Pt4BiSb7 (space group R3) / PBE / V/N 23.8 A^3/atom
orthorhombic intermetallic AgInSn (space group Amm2, No. 38) / r²SCAN / average band velocity magnitude at E<sub>F</sub> 11.79 10⁵ m/s
zirconium antimonide (ZrSb), film, in (001) orientation,, thickness of about 8 Å, with substitution of the outermost Sb by As / PBEsol / D(E) averaged from about 0.2 eV below to about 0.2 eV above E<sub>F</sub> 0.571 states/eV per atom
tetragonal ordered CuGa<sub>0.5</sub>Al<sub>0.5</sub>Se<sub>2</sub> (space group I-4, No. 82), Hg atom occupying a Cu lattice site (site 2 of 2), 1 in every 8 substituted / PBE / calculated gap between the highest occupied and lowest unoccupied levels 0.000 eV / calculated width of the largest electronic gap close to E<sub>F</sub> 0.309 eV [measured: undoped CuGa0.5Al0.5Se2 (alloy): band gap 2.21 eV (single crystal, 10 K, from A exciton series, wavelength-modulated reflectivity)]
Ga5AlN6 (space group Cm), neutral Al-on-Ga antisite (site 1 of 5), 24-atom cell, from the pure elements / PET-OMat-S (machine-learned potential) / E<sub>f</sub> -1.88 eV
B2 NiAl (space group Pm-3m, No. 221), (110) facet, film thickness 12.2 Å / LDA / electron work function 4.99 eV [measured: work function 4.81 eV (CsCl structure (B2), (110) face, photoemission low-energy cutoff)]
CdMnBr<sub>2</sub>Cl<sub>2</sub>, 2D slab / WC / magnetic moment 0.83 μ_B/atom
monoclinic ordered Ge<sub>1.5</sub>Sn<sub>1.5</sub>N<sub>4</sub> (space group C2, No. 5) / PBE / average nearest-neighbor distance around Sn (CN = 4) 2.058 Å
trigonal Ge<sub>2</sub>SbAlTe<sub>5</sub> (space group P3m1, No. 156), neutral Li interstitial, supercell size: 36 atoms, reference: pure elements / LDA (remark: doubtful: it includes the strain energy of another functional's geometry) / E<sub>f</sub> -1.39 eV
InGaAlSb3 (space group Cm), (010) surface, 19.9 Å film / PBE+D3 / ionization energy 4.42 eV
Ruddlesden-Popper Ba2PbO4 (space group I4/mmm), (001) surface, 13.4 Å film / PBE / CBM depth below vacuum 2.59 eV
Sn3PbO4, neutral Pb vacancy in a sheet, 32-atom cell / HSE06@PBE (remark: doubtful) / CBM depth below vacuum 4.23 eV
orthorhombic silver copper sulfide (AgCuS) (space group Cmcm, No. 63), (100) facet, film thickness 7.8 Å / LDA (remark: doubtful: it includes the strain energy of another functional's geometry) / γ<sub>surf</sub> 0.42 J/m2
orthorhombic iridium cobalt nickel silicide (IrCoNiSi<sub>6</sub>) (space group Imm2, No. 44), neutral Si vacancy (next to 1 Co, 1 Ir, 2 Ni and 6 Si), 36 atoms/cell / revPBE / D(E) averaged from about 0.4 eV below to about 0.4 eV above E<sub>F</sub> 0.322 states/eV per atom
rhombohedral ordered Hf<sub>0.2</sub>Zr<sub>0.6</sub>Ti<sub>0.2</sub>N (space group R3m, No. 160) / PBE / D(E) averaged from about 0.4 eV below to about 0.4 eV above E<sub>F</sub> 0.325 states/eV per atom
orthorhombic manganese zinc telluride (MnZnTe<sub>2</sub>) (space group Pnnm, No. 58) / LDA / V/N 20.2 A^3/atom
bcc Fe (space group Im-3m) / EAM (force field) / V/N 11.8 A^3/atom [measured: volume 11.77 Å³/atom (300 K, diffraction)]
Hf3Ru3BiAsP (space group P-6) / PBE / V/N 17.4 A^3/atom
Sc5AlN6 (space group C2/m), (100) surface, 9.4 Å film / PBE / γ<sub>surf</sub> 2.50 J/m2
hexagonal Nb<sub>3</sub>CN<sub>2</sub> (space group P-6m2, No. 187), neutral N vacancy, 24 atoms/cell / SCAN / D(E) averaged from about 0.4 eV below to about 0.4 eV above E<sub>F</sub> 0.355 states/eV per atom
orthorhombic Co<sub>2</sub>P, (001) facet, film thickness 13.1 Å / PBE / D(E) averaged from about 0.2 eV below to about 0.2 eV above E<sub>F</sub> 1.181 states/eV per atom
orthorhombic lead calcium hydride (PbCaH<sub>4</sub>) (space group Pmn2<sub>1</sub>, No. 31), (100) facet, film thickness 9.0 Å / r²SCAN / ionization energy 3.37 eV
rhombohedral intermetallic CoAuIn<sub>4</sub> (space group R-3m, No. 166), (11-20) facet, film thickness 9.1 Å / PBE / electron work function 4.22 eV
Ga2CS (space group R3m) / revPBE+D3(BJ) / harmonic average of the effective mass of holes over crystal directions 0.295 m_0